Computed values

compound, space group, system, method, remark, result, experiment
K2AgIrCl6, "P-3m1, No. 164", -, HSE06, without LO-TO splitting, highest zone-center phonon frequency 323 cm⁻¹, -
Mg4TaNbN6, C2, -, DD-r2SCANH, -, calculated band gap 2.95 eV, -
NbMoSi4, "C2/m, No. 12", -, r2SCAN+D3(BJ)-ATM, -, density of states within about 0.2 eV of the Fermi level 0.263 states/eV per atom, -
Y6In3PN2, "C2/m, No. 12", -, r²SCAN, -, mean distance from the Y site to its 3 nearest neighbours 2.538 Å, -
CaVSb2, "R3m, No. 160", -, optB86b-vdW, -, net magnetic moment 0.40 μB per atom, -
scandium(III) selenide, "Immm, No. 71", -, HSE06, -, calculated smallest direct gap 2.212 eV, Sc2Se3 (Fddd): band gap 2.13 eV
PdGa7, "Fm-3m, No. 225", -, PBEsol+DMFT, -, largest lasting moment of a d shell in the paramagnet 0.017 μB; largest instantaneous moment of a d shell 0.729 μB; mass enhancement of the quasiparticles 1.004, -
SrAgSCl, P4/nmm, -, PBEsol, doubtful, static dielectric constant 27.6, -
Zr4CN3, "R-3m, No. 166", +1.5% shear deformation between [0001] and [1-100], LDA, -, density of states within about 0.2 eV of the Fermi level 0.304 states/eV per atom, -
ordered BaHf0.5Zr0.5SiO5, "P-1, No. 2", -, vdW-DF, -, calculated band gap 4.13 eV, -
Fr2LuInI6, "Fm-3m, No. 225", -, PBEsol, -, calculated smallest direct gap 2.246 eV, -
YAgO, "P4/nmm, No. 129", -, r²SCAN, -, density of states within about 0.2 eV of the Fermi level 0.120 states/eV per atom, -
digallium pentatelluride, "I4/m, No. 87", -1.2% (001) biaxial strain, DD-PBE0, -, calculated band gap 1.28 eV, "Ga2Te5 (I4/m): smallest direct gap 1.36 eV (film, optical absorption corrected for scattering)"
CaMg2Se3, "Immm, No. 71", -, r²SCAN, -, static dielectric constant 19.9, -
Sr4GeS5, "I4, No. 79", pressure: 2 GPa, PET-OMat-S (machine-learned potential), -, lowest optical phonon at the zone centre (negative if imaginary) 43.09 cm⁻¹, -
MnV2S6, "C2/m, No. 12", -, MVS, -, net magnetic moment 0.48 μB per atom, -
Sr6AlFeO2, Fm-3m, -0.5% uniaxial strain along [111], LDA, -, density of states within about 0.2 eV of the Fermi level 1.242 states/eV per atom; spin polarisation near the Fermi level -53.75 %; largest spin moment on one atom 2.781 μB, -
SrPt3Sn2, "P6/mmm, No. 191", -, r²SCAN, without LO-TO splitting, highest zone-center phonon frequency 199 cm⁻¹, -
ZnNb2B6, "P6/mmm, No. 191", -, LDA, -, density of states within about 0.2 eV of the Fermi level 0.185 states/eV per atom, -
K3SH, "Pm-3m, No. 221", -, r²SCAN, without LO-TO splitting, highest zone-center phonon frequency 855 cm⁻¹, -
SrMgAg2In2, P-3m1, -, r²SCAN, -, lowest optical phonon at the zone centre (negative if imaginary) 51.07 cm⁻¹, -
Mg2In, "Pmmn, No. 59", -, PBEsol, -, "density of states within about 0.2 eV of the Fermi level 0.368 states/eV per atom; Drude plasma energy (mean over directions) 6.681 eV; resistivity times mean free path, ρλ (mean over directions) 12.78 10⁻¹⁶ Ω m²", -
WRu2Ir, "P4/mmm, No. 123", -, r²SCAN, -, calculated band gap 0.00 eV, -
Ca2PdN2, "I4/mmm, No. 139", -, r²SCAN, -, volume 15.8 Å³ per atom, -